Computed values

Q: What does HSE06 give for BaRuIrGe₂ (space group I4̄m2)?
A: The computed band-gap energy is 0.0 eV.

Q: What does r2SCAN give for Cu₂SnTe₃ (space group Imm2) (pressure: 6 GPa)?
A: The V/N is 26 Å³ per atom.

In experiments on unstrained Cs2NaFeCl6 (Fm-3m), the ordered moment is 3.4 μB (for Fe, 1.5 K, neutron powder diffraction).
Task: estimate the mBEEF result for cubic Cs₂NaFeCl₆ (+2.25% shear, axes [001] and [110]).
Answer: maximum spin magnetic moment on a single atom 4.044 μ_B, strain-induced change in total energy 0.588 meV/atom and shear stress 0.319 GPa

Q: What does r2SCAN give for Fe₂Pd₄CuPt (space group Cmmm) (pressure: 4 GPa)?
A: The minimum optical phonon frequency ω_min at the Γ point (imaginary modes negative) is 45.58 cm-1.